Within r2SCAN+rVV10, C20H8O6 in No. 109 is found to have an electron effective mass mn* (density of states) of 15 m_e, a Nc at room temperature of 1.5e+21 cm⁻³, an energy distance from the lowest conduction band to the next of 0.00 eV, a hole effective mass mh* of 5.0 m_e, a hole DOS effective mass of 11 m_e and a VB effective density of states at room temperature of 8.8e+20 cm⁻³.
Within r2SCAN+U, K2NaUBr6 in No. 14 is found to have an electron effective mass mn* (density of states) of 15 m_e, a Nc at room temperature of 1.5e+21 cm⁻³, an energy of the next same-spin conduction band above the lowest conduction band of 0.00 eV, a spin splitting between the conduction band edges of 0.22 eV, a hole DOS effective mass of 25 m_e and a VB effective density of states at room temperature of 3.2e+21 cm⁻³.
ordered Cs0.5Rb0.5CdSb in No. 164 was studied in r2SCAN+rVV10, where its electron effective mass mn* (density of states) equals 0.085 m_e, its Nc at room temperature equals 6.2e+17 cm⁻³, its energy distance from the lowest conduction band to the next equals 0.11 eV, its hole effective mass mh* equals 0.33 m_e, its hole DOS effective mass equals 0.85 m_e and its VB effective density of states at room temperature equals 2e+19 cm⁻³.
Within r2SCAN+U+rVV10, K2MgMnCl6 in No. 166 is found to have an electron effective mass mn* (density of states) of 9.4 m_e, a Nc at room temperature of 7.2e+20 cm⁻³, an energy of the next same-spin conduction band above the lowest conduction band of 0.00 eV, a hole effective mass mh* of 3.1 m_e, a hole DOS effective mass of 5.0 m_e and a VB effective density of states at room temperature of 2.8e+20 cm⁻³.
WS2 (tungsten disulfide) in No. 187 was studied in r2SCAN+rVV10, where its electron effective mass mn* (density of states) equals 2.3 m_e, its Nc at room temperature equals 8.9e+19 cm⁻³, its energy distance from the lowest conduction band to the next equals 0.79 eV, its hole effective mass mh* equals 0.88 m_e, its hole DOS effective mass equals 0.91 m_e and its VB effective density of states at room temperature equals 2.2e+19 cm⁻³. As measured, WS2 (single layer, P63/mmc) has a hole mass of 0.4 m_e (monolayer, film, 110 K, ARPES).
Within r2SCAN+rVV10, TlCaSBr in No. 160 is found to have an electron effective mass mn* (density of states) of 2.6 m_e, a Nc at room temperature of 1.1e+20 cm⁻³, an energy distance from the lowest conduction band to the next of 1.04 eV, a hole effective mass mh* of 0.64 m_e, a hole DOS effective mass of 0.74 m_e and a VB effective density of states at room temperature of 1.6e+19 cm⁻³.
Li2Cu2O(SO4)2 in No. 77 was studied in r²SCAN, where its electron effective mass mn* (density of states) equals 10 m_e, its Nc at room temperature equals 7.9e+20 cm⁻³, its energy of the next same-spin conduction band above the lowest conduction band equals 0.04 eV, its hole effective mass mh* equals 11 m_e, its hole DOS effective mass equals 10 m_e and its VB effective density of states at room temperature equals 8.1e+20 cm⁻³.
Li4BeH6 in Cc was studied in r²SCAN, where its electron effective mass mn* (density of states) equals 2.5 m_e, its Nc at room temperature equals 1e+20 cm⁻³, its energy distance from the lowest conduction band to the next equals 0.00 eV, its hole effective mass mh* equals 2.1 m_e, its hole DOS effective mass equals 4.1 m_e and its VB effective density of states at room temperature equals 2.1e+20 cm⁻³.
RbTl3I4 in No. 65 was studied in r2SCAN+rVV10, where its electron effective mass mn* (density of states) equals 0.53 m_e, its Nc at room temperature equals 9.8e+18 cm⁻³, its energy distance from the lowest conduction band to the next equals 0.19 eV, its hole effective mass mh* equals 0.44 m_e, its hole DOS effective mass equals 0.61 m_e and its VB effective density of states at room temperature equals 1.2e+19 cm⁻³.
NH4CH2NS2 (ammonium dithiocarbamate) in No. 9 was studied in r2SCAN+rVV10, where its electron effective mass mn* (density of states) equals 1.9 m_e, its Nc at room temperature equals 6.8e+19 cm⁻³, its energy distance from the lowest conduction band to the next equals 0.02 eV, its hole effective mass mh* equals 4.5 m_e, its hole DOS effective mass equals 8.2 m_e and its VB effective density of states at room temperature equals 5.9e+20 cm⁻³.
SrCa2CoF8 in No. 10 was studied in r2SCAN+U, where its electron effective mass mn* (density of states) equals 28 m_e, its Nc at room temperature equals 3.7e+21 cm⁻³, its energy of the next same-spin conduction band above the lowest conduction band equals 0.29 eV, its hole DOS effective mass equals 28 m_e, its VB effective density of states at room temperature equals 3.7e+21 cm⁻³ and its splitting between the top valence band and the next same-spin band equals 0.02 eV.
Within r²SCAN, NdY3S6 in No. 11 is found to have an electron effective mass mn* (density of states) of 0.85 m_e, a Nc at room temperature of 2e+19 cm⁻³, an energy distance from the lowest conduction band to the next of 0.58 eV, a hole effective mass mh* of 0.78 m_e, a hole DOS effective mass of 1.0 m_e and a VB effective density of states at room temperature of 2.6e+19 cm⁻³.
Within r²SCAN, NaLi3Th2Se6 in C2/m is found to have an electron effective mass mn* (density of states) of 1.3 m_e, a Nc at room temperature of 3.7e+19 cm⁻³, an energy distance from the lowest conduction band to the next of 0.39 eV, a hole effective mass mh* of 1.1 m_e, a hole DOS effective mass of 3.3 m_e and a VB effective density of states at room temperature of 1.5e+20 cm⁻³.
Cs2VCl4F2 in C2/m was studied in r2SCAN+U+rVV10, where its electron effective mass mn* (density of states) equals 22 m_e, its Nc at room temperature equals 2.5e+21 cm⁻³, its energy of the next same-spin conduction band above the lowest conduction band equals 0.00 eV, its hole effective mass mh* equals 12 m_e, its hole DOS effective mass equals 7.5 m_e and its VB effective density of states at room temperature equals 5.1e+20 cm⁻³.
Within r2SCAN+rVV10, NiPS4 in No. 2 is found to have an electron effective mass mn* (density of states) of 4.4 m_e, a Nc at room temperature of 2.3e+20 cm⁻³, an energy of the next same-spin conduction band above the lowest conduction band of 0.01 eV, a hole effective mass mh* of 3.6 m_e, a hole DOS effective mass of 4.7 m_e and a VB effective density of states at room temperature of 2.5e+20 cm⁻³.
Within r²SCAN, Cs2Zr(AsO4)2 in P-3 is found to have an electron effective mass mn* (density of states) of 0.75 m_e, a Nc at room temperature of 1.6e+19 cm⁻³, an energy distance from the lowest conduction band to the next of 0.43 eV, a hole effective mass mh* of 23 m_e, a hole DOS effective mass of 28 m_e and a VB effective density of states at room temperature of 3.7e+21 cm⁻³.
Hf2MoO4(PO4)2 in No. 60 was studied in r²SCAN, where its electron effective mass mn* (density of states) equals 7.9 m_e, its Nc at room temperature equals 5.6e+20 cm⁻³, its energy distance from the lowest conduction band to the next equals 0.00 eV, its hole effective mass mh* equals 13 m_e, its hole DOS effective mass equals 9.5 m_e and its VB effective density of states at room temperature equals 7.4e+20 cm⁻³.
C10H10ClNO3 in No. 2 was studied in r2SCAN+rVV10, where its electron effective mass mn* (density of states) equals 7.3 m_e, its Nc at room temperature equals 4.9e+20 cm⁻³, its energy distance from the lowest conduction band to the next equals 0.00 eV, its hole effective mass mh* equals 9.2 m_e, its hole DOS effective mass equals 9.0 m_e and its VB effective density of states at room temperature equals 6.7e+20 cm⁻³.
Within r²SCAN, BiCuNiSe3 in P212121 is found to have an electron effective mass mn* (density of states) of 0.69 m_e, a Nc at room temperature of 1.4e+19 cm⁻³, an energy distance from the lowest conduction band to the next of 0.27 eV, a hole effective mass mh* of 1.1 m_e, a hole DOS effective mass of 2.3 m_e and a VB effective density of states at room temperature of 8.8e+19 cm⁻³.
Within r²SCAN, LiCuMg2O4 in No. 15 is found to have an electron effective mass mn* (density of states) of 1.3 m_e, a Nc at room temperature of 3.5e+19 cm⁻³, an energy distance from the lowest conduction band to the next of 0.59 eV, a hole effective mass mh* of 3.1 m_e, a hole DOS effective mass of 7.1 m_e and a VB effective density of states at room temperature of 4.7e+20 cm⁻³.
CaMg2SbN in P4/mmm was studied in r²SCAN, where its electron effective mass mn* (density of states) equals 0.22 m_e, its Nc at room temperature equals 2.7e+18 cm⁻³, its energy distance from the lowest conduction band to the next equals 0.04 eV, its hole effective mass mh* equals 0.22 m_e, its hole DOS effective mass equals 0.58 m_e and its VB effective density of states at room temperature equals 1.1e+19 cm⁻³.
Within r²SCAN, RbNaPuO3 in No. 11 is found to have an electron effective mass mn* (density of states) of 15 m_e, a Nc at room temperature of 1.5e+21 cm⁻³, an energy of the next same-spin conduction band above the lowest conduction band of 0.17 eV, a hole DOS effective mass of 18 m_e, a VB effective density of states at room temperature of 1.9e+21 cm⁻³ and a splitting between the top valence band and the next same-spin band of 0.07 eV.
TmCu3S3 in No. 148 was studied in r²SCAN, where its electron effective mass mn* (density of states) equals 2.1 m_e, its Nc at room temperature equals 7.8e+19 cm⁻³, its energy distance from the lowest conduction band to the next equals 0.25 eV, its hole effective mass mh* equals 0.70 m_e, its hole DOS effective mass equals 1.3 m_e and its VB effective density of states at room temperature equals 3.6e+19 cm⁻³.
Rb2KSbS4 in No. 121 was studied in r2SCAN+rVV10, where its electron effective mass mn* (density of states) equals 0.65 m_e, its Nc at room temperature equals 1.3e+19 cm⁻³, its energy distance from the lowest conduction band to the next equals 2.62 eV, its hole effective mass mh* equals 2.2 m_e, its hole DOS effective mass equals 3.5 m_e and its VB effective density of states at room temperature equals 1.6e+20 cm⁻³.